Computed values

## Ge1 Mg2 O4 Zn1 [#160]
SevenNet-l3i5 (machine-learned potential) results
mean atomic volume: 10.6 A^3/atom

## Hf1 O9 Pb3 Ti1 Zr1 [#156], +1% biaxial strain in the (0001) plane
r2SCAN meta-GGA results
mean atomic volume: 13.9 A^3/atom

## CuZrWO6 [P42nm]
GGA-PBEsol results
net spin moment: 0.11 μB per atom

## sarcopside-type Ni3P2O8 [#14], +3% uniaxial strain along [010]
GGA-PBEsol results
mean atomic volume: 10.5 A^3/atom
lab value: unstrained Ni3P2O8 (P21/c): volume = 10.65 Å³/atom (diffraction)

## Na2MoO4 (disodium molybdate) [#227], +1% uniaxial strain along [001], other dimensions held
r2SCAN meta-GGA results
remark: without LO-TO splitting
top zone-centre optical mode: 907 cm⁻¹
lab value: unstrained Na2MoO4 (cubic spinel, Fd-3m): highest zone-centre phonon = 888 cm⁻¹ (powder, 300 K, Raman spectroscopy)

## alpha-cristobalite silicon(IV) oxide, at 8 GPa
HSE06@PBE results
calculated VBM–CBM gap: 7.86 eV
lab value: SiO2 (hexagonal, P3121) at ambient pressure: band gap = 8.9 eV (direct)

## zinc-blende AlP [F-43m]
PBE+SOC results
mean atomic volume: 20.9 A^3/atom

## F6 K1 Na1 Zn2 [#225], at 9 GPa
GGA-PBE results
unit-cell edge length a: 7.914 Å
D_calc: 4.112 g cm⁻³
average nearest-neighbor distance: 2.142 Å
minimum first-shell distance around K: 2.798 Å
largest K–ligand distance in the first coordination shell: 2.798 Å
relative change in volume ΔV/V0: -9.332 %

## Hf3 O8 Zr1 [#1]
SevenNet-0 (machine-learned potential) results
mean atomic volume: 11.8 A^3/atom

## C4 Ta3 V1 [#221]
SevenNet-0 (machine-learned potential) results
remark: without LO-TO splitting
top zone-centre optical mode: 551 cm⁻¹

## Ba1 O3 Sr2 [#164], -2% uniaxial strain along [0001]
GGA-PBEsol results
mean atomic volume: 18.0 A^3/atom

## cinnabar-type HgSe [P3121]
GGA-PBEsol results
D_calc: 9.199 g cm⁻³
average nearest-neighbor distance: 2.558 Å
unit-cell edge length a: 4.246 Å
lattice constant c: 9.698 Å
⟨dNN⟩ (Se site, 4-fold coordination): 2.770 Å
lab value: HgSe (sphalerite, F-43m): density = 8.25 g/cm³

## As4 Hf1 Ir3 Rh3 [#38], +2% biaxial strain in the (100) plane, other dimensions held
MACE-MPA-0 (machine-learned potential) results
strain-induced change in total energy: 15.51 meV/atom
mean in-plane stress (negative in compression): 7.180 GPa

## Hf1 N2 Zr1 [#187], +1.6% biaxial strain in the (0001) plane
GGA-PBEsol results
remark: doubtful
average electron speed at the Fermi level: 4.711 10⁵ m/s

## Cd1 Pb1 S2 [#123], on the lattice of PbCdSe2
GGA-PBEsol results
average nearest-neighbor distance: 2.932 Å
⟨dNN⟩ (S site, 6-fold coordination): 2.939 Å

## Hg1 Mg3 O4 [#10]
GGA-PBE results
calculated minimum direct band gap: 0.200 eV

## γ-tellurium(IV) oxide [#19], +2.4% uniaxial strain along [100], other dimensions held
GGA-PBE results
conduction-band effective mass: 0.75 mₑ

## O8 Sb2 Zn3 [#14]
GGA-PBEsol results
calculated minimum direct band gap: 1.208 eV

## Ba1 Bi1 Pt1 [#187], at 2 GPa
r2SCAN meta-GGA results
mean atomic volume: 30.3 A^3/atom

## O5 Ta1 V1 [#107], on the lattice of TaNbO5
PBE+U results
remark: doubtful: the gap is so narrow that the bands may be crossed or inverted
calculated minimum direct band gap: 0.126 eV

## Hf1 N4 Nb2 Zr1 [#25], +2% biaxial strain in the (001) plane, other dimensions held
r2SCAN meta-GGA results
average nearest-neighbor distance: 2.255 Å
minimum first-shell distance around Nb: 2.262 Å
largest Nb–ligand distance in the first coordination shell: 2.279 Å

## Ni2In-type dimagnesium stannide
DFT-LDA results
remark: doubtful: it includes the strain energy of another functional's geometry
ΔEf: -0.16 eV per atom
lab value: Mg2Sn (antifluorite, Fm-3m): formation enthalpy = -76.57 kJ/mol (300 K)

## C7 Nb1 Si6 [#160], on the lattice of GeSi6C7
GFN1-xTB (tight binding) results
density of states within about 0.4 eV of the Fermi energy: 0.231 states/eV per atom

## HfZr2NbO8 [Pmm2]
PET-OMat-S (machine-learned potential) results
mean atomic volume: 11.3 A^3/atom